DFT results

Within RPBE, a neutral arsenic-on-gallium antisite (As_Ga) in trigonal In2GaAs2Sb in P3m1 (supercell of 24 atoms) (remark: doubtful) is found to have a density of states within about 0.4 eV of the Fermi energy of 0.106 states/eV per atom. Within GGA-PBE, rhombohedral NiPt in R-3m is found to have a density of states within about 0.2 eV of the Fermi energy of 1.480 states/eV per atom, a ⟨v_F⟩ of 3.245 10⁵ m/s, a spin polarisation in the vicinity of the Fermi level of -66.67 % and a maximum site-projected spin moment of 0.794 μ_B. As measured, Ni0.5Pt0.5 (alloy, Fm-3m) has an ordered moment of 0.28 μB (for Ni, magnetic diffuse neutron scattering). A neutral Te interstitial in Sb2SSeTe in R3m (35-atom cell) was studied in PBE+D3(BJ), where its largest displacement magnitude among host-lattice atoms equals 1.709 Å. Within GGA-PBE, a monoclinic ordered Zr0.5Ti0.5O2(001) slab in P2/c (10.3 Å thick film) is found to have a mean distance to the closest neighbouring atom of 1.940 Å, an extent of the slab's atomic coordinates along the surface normal of 8.775 Å and a smallest interatomic separation of 1.795 Å.